magnesium scandium selenide spinel was studied in DFT-PBE, where its calculated band gap equals 1.1 eV. Experiment gives it an optical gap of 2.3 eV (a weak edge, below a stronger one near 2.8 eV, at 295 K, from a Tauc plot of absorption, on a powder).
A (112̄0) slab of NiCu (No. 187) (6.2-Å-thick slab) was studied in DFT-r2SCAN, where its net magnetization equals 0.3 μ_B/atom.
Within PET-OMAD-S (machine-learned potential), a (100) slab of V₃B₂ (No. 127) (11.4-Å-thick slab) is found to have a surface energy γ of 4.0 J/m².
The point defect Te_Mo× (next to 6 Se) in MoSeTe (No. 187) (24-site supercell) was studied in DFT (LDA), where its calculated maximum bandgap in the neighbourhood of the Fermi energy equals 0.352 eV and its calculated energy of the lowest unoccupied state relative to the highest occupied state equals 0.073 eV.
A slab model of the (111) surface of Pt₃Zn (around 9 angstroms thick, outermost zinc swapped out for lithium) was studied in DFT-PBEsol, where its density of states within about 0.2 eV of the Fermi energy equals 0.961 states/eV per atom.
Mg3Ni19PtB6 (Imm2) was studied in DFT-PBEsol, where its cell length a equals 7.442 Å, its cell length b equals 10.45 Å and its lattice parameter c equals 7.480 Å.
AlB3N4 (P63mc) was studied in DFT (LDA) (remark: doubtful: it includes the strain energy of another functional's geometry), where its mixing enthalpy with respect to P63mc AlN and P63mc BN equals 216.1 meV atom⁻¹.
A neutral In vacancy (site 1 of 2) in InAl2N3 (P3m1) (36-atom cell) was studied in DFT-PBE (remark: doubtful: the moment doesn't fit the electron count, so bands are partly filled on this k-mesh), where its net spin magnetization integrated over the cell equals 2.598 μB and its largest local magnetic moment (spin contribution) equals 0.914 μB.
rhombohedral indium sesquioxide was studied in MACE-MPA-0 (machine-learned potential), where its volume equals 13 Å^3/atom. In the lab, In2O3 (R-3c) shows a volume of 12.61 Å³/atom (diffraction).
Within MACE-MPA-0+D3(BJ) (machine-learned potential), In2AlGa5O12 (P1) is found to have a bulk modulus B0 of 143 GPa.
ordered DyTa₀.₅Nb₀.₅O₄ (No. 3) was studied in DFT-PBEsol, where its net magnetization equals 0.8 μ_B/atom.
The (010) surface of Ta2WMo3 (Amm2) (4.6 Å film) was studied in PET-MAD-S 1.6 (machine-learned potential), where its surface energy γ equals 2.8 J/m².
A (112̄0) slab of TaHgS₂ (No. 166) (5.0-Å-thick slab) was studied in DFT-PBEsol, where its WF equals 5.2 eV.
A two-dimensional structure of GeBi₂Te₄ (No. 160) (1-layer-thick film) was studied in rVV10 (remark: doubtful), where its ionization potential (IP) equals 5.4 eV.
Within DFT (LDA), the point defect Sb_Ge (next to 4 Si) in Ge₂Si (No. 119) (12.5% Sb substitution) is found to have a calculated maximum bandgap in the neighbourhood of the Fermi energy of 0.338 eV and a calculated energy of the lowest unoccupied state relative to the highest occupied state of 0.000 eV.
The point defect Nb_W× in TiNbW₂Al₁₂ (No. 139) (32-atom cell, μi = μi(pure element)) was studied in DFT-PBEsol, where its energy of formation equals -1.2 eV.
Within PBE+D3(BJ), tungsten disulphide (No. 8) (remark: doubtful) is found to have an ε(0) of 12.
A two-dimensional structure of Bi₂Se₂Te was studied in DFT-PBE, where its ionization potential (IP) equals 5.9 eV.
A two-dimensional structure of Sc₃Sb₂AsSe₃Te₆ was studied in rSCAN (remark: doubtful: it includes the strain energy of another functional's geometry), where its alloy formation energy referenced to the corresponding ScSbSeTe₂ and ScAsSeTe₂ sheets equals -2.924 meV atom⁻¹.
ordered MgGe₀.₅Si₀.₅N₂ (No. 7) was studied in DFT-PBE, where its cell length a equals 5.126 Å, its cell length b equals 5.429 Å and its lattice parameter c equals 8.325 Å.
SrCa3Mg8 (P3m1) was studied in DFT-PBE (remark: doubtful), where its density of states within about 0.4 eV of the Fermi energy equals 0.745 states/eV per atom.
Bi₅Si₃ (No. 221) was studied in DFT-r2SCAN (remark: doubtful: the cell and its end members may not have kept one structure), where its alloy formation energy referenced to the Pm3̄m phases of silicon and bismuth equals 268.3 meV atom⁻¹.
The point defect Ag_Pt in NiAs-type PtSn (No. 194) (6.25% Ag substitution) was studied in DFT-r2SCAN, where its cell length a equals 4.154 Å, its lattice parameter c equals 5.482 Å, its ⟨d⟩ from the doped site to its 8 NNs equals 2.809 Å and its ΔV/V (per-atom volumes) equals 0.619 %.
Within PBE+D3, ordered Cu₂CdSnTe₃.₅S₀.₅ (No. 8) (remark: doubtful: it includes the strain energy of another functional's geometry) is found to have an E_f of -0.1 eV/atom.